Experiment gives O2Si (amorphous) an electron affinity of 0.9 eV (300 K, approximate). A (001) slab of moganite (O<sub>2</sub>Si) (13.7 Å thick film) was studied in WC, where its E<sub>vac</sub> − E<sub>CBM</sub> equals 4.8 eV. Within PBEsol, Al<sub>4</sub>GaInO<sub>12</sub>Sc<sub>2</sub> (P1) is found to have an average distance d<sub>avg</sub> from In to the 6 nearest atoms of 2.164 Å. Within PBEsol, the (10-10) surface of Co3Cu3Al2 (R-3m) (4.7 Å film) is found to have a surface energy per unit area of 1.9 J/m^2. A (100) slab of titanium chromium oxide TiCrO<sub>4</sub> (Pmn2<sub>1</sub>) (8.7 Å thick film) was studied in PBEsol, where its surface energy per unit area equals 1.1 J/m^2. Within PBEsol, neutral interstitial H in ordered WGe<sub>0.25</sub>Si<sub>1.75</sub> (Amm2) (relative to the pure elements, supercell of 36 atoms) is found to have a formation energy of 1.3 eV. Within BLYP, the (010) surface of Pt3Au2Ag (Amm2) (4.2 Å film) is found to have a DOS within ~0.2 eV of E<sub>F</sub> of 1.139 states/eV per atom. Within r2SCAN, substitutional Ga on the Ge site in iridium palladium germanide IrPdGe (P4/nmm) (1-in-8 replacement) is found to have an energy of substitution of 0.2 eV. Neutral interstitial B in MnP-type GePd (Ge-rich environment, 32 atoms per supercell) was studied in PBEsol, where its formation energy equals 2.7 eV. Within MACE-MPA-0 (machine-learned potential), substitutional C on the N site (site 8 of 8) in ordered Si<sub>2.5</sub>Ge<sub>0.5</sub>N<sub>4</sub> (Cc) (1-in-16 replacement) is found to have an energy of substitution of 2.7 eV. Within PBE, Al<sub>2</sub>O<sub>7</sub>Rb<sub>2</sub>Sb<sub>2</sub> (P-3m1) is found to have a cell parameter a of 5.749 Å, a c lattice constant of 8.617 Å, a crystallographic density D<sub>x</sub> of 3.907 g/cm3, a mean NN distance of 2.004 Å and an average distance d<sub>avg</sub> from Sb to the 3 nearest atoms of 1.978 Å. A (101)-oriented slab of hafnium silicide Hf<sub>2</sub>Si (~10 Å thick, outermost Si replaced by Al) was studied in LDA, where its work function equals 4.0 eV. Measurements on ZrO2 (Pca21) find a volume of 11.28 Å³/atom (diffraction). Within SevenNet-0 (machine-learned potential), the zirconium oxide ZrO<sub>2</sub> (Pca2<sub>1</sub>) is found to have a volume per atom of 12 Å³/atom.